MgTe (#160), +1% (0001) biaxial strain
functional: mBEEF
V/N: 34.2 A^3/atom
experiment: unstrained MgTe (P63mc): volume = 32.42 Å³/atom (diffraction)

NaKCsSb (#164), -1.5% [112̄0] uniaxial strain
functional: DFT (LDA)
calculated electronic band gap: 0.60 eV